Within PET-OMat-S (machine-learned potential), Mo4Ti5 [P-3m1, No. 164] is found to have an energy of formation of -0.08 eV per atom.

MoV2O8 [Cmm2, No. 35] (+1% biaxial strain parallel to (010)) was studied in HSE, where its theoretical smallest direct gap equals 2.568 eV.

Within HSE, Ba2CoCuN [P4/mmm] (remark: doubtful: it includes the strain energy of another functional's geometry) is found to have an energy of formation of -0.12 eV per atom.

ordered In0.8Al0.2P0.6As0.4 [Imm2, No. 44] (in the unit cell of Ga4AlP3As2) was studied in MS0, where its theoretical smallest direct gap equals 1.161 eV.

When unstrained BeSiN2 (Pna21) is measured, the volume is 8.36 Å³/atom (diffraction). orthorhombic BeSiN2 [Pna21] (-1.5% biaxial strain in the (010) plane) was studied in PET-MAD-S 1.6 (machine-learned potential), where its volume equals 8.1 Å³ per atom.

Cd3Sn2Se2Te3 [Imm2, No. 44] (in the unit cell of Sn2Ge3Se2Te3) was studied in DFT-LDA, where its density of states within about 0.2 eV of the Fermi level equals 0.192 states/eV per atom.

Within HSE, Pb2CdSnTe4 [R3m] (at 0.5 GPa) is found to have a theoretical smallest direct gap of 0.941 eV.

ZnAg9 [Pmmm, No. 47] was studied in r2SCAN+SOC, where its energy of formation equals 0.00 eV per atom.

Within HSE03, CuAl2S3I [Cm] is found to have a theoretical band gap of 2.60 eV.

Experimentally, NpS (Fm-3m) has an ordered moment of 0.9 μB (for Np). neptunium monosulfide [Fm-3m, No. 225] was studied in HSE12s (remark: doubtful: the cells may be in different spin or electronic states, so their differences needn't come from the stated change), where its density of states within about 0.2 eV of the Fermi level equals 0.959 states/eV per atom, its spin polarisation near the Fermi level equals 53.90 % and its largest spin moment on one atom equals 3.242 μB.

Within GW (G0W0@r2SCAN), C2H10N2OTe3W [P2_1/c, No. 14] is found to have a theoretical smallest direct gap of 2.726 eV.

Sn3Nb2S10 [C2/m, No. 12] was studied in HISS, where its theoretical smallest direct gap equals 0.681 eV.

Within GGA-PBEsol, Ni3In [Pm-3m] (+4.5% shear strain between [001] and [110]) is found to have a net moment of 0.17 μB per atom.

ordered Cd0.5Hg0.5Se0.25Te0.75 [Fmm2, No. 42] was studied in GGA-PBEsol, where its volume equals 32.9 Å³ per atom.

AgRbSiBr6 [P312, No. 149] was studied in SevenNet-0+D3(BJ) (machine-learned potential), where its volume equals 33.1 Å³ per atom.

monoclinic niobium ditelluride [C2/m, No. 12] (+1.5% biaxial strain parallel to (010)) was studied in r²SCAN, where its density of states within about 0.2 eV of the Fermi level equals 0.421 states/eV per atom, its energy relative to the unstrained cell equals 2.386 meV/atom and its mean in-plane stress, positive in tension equals 0.992 GPa.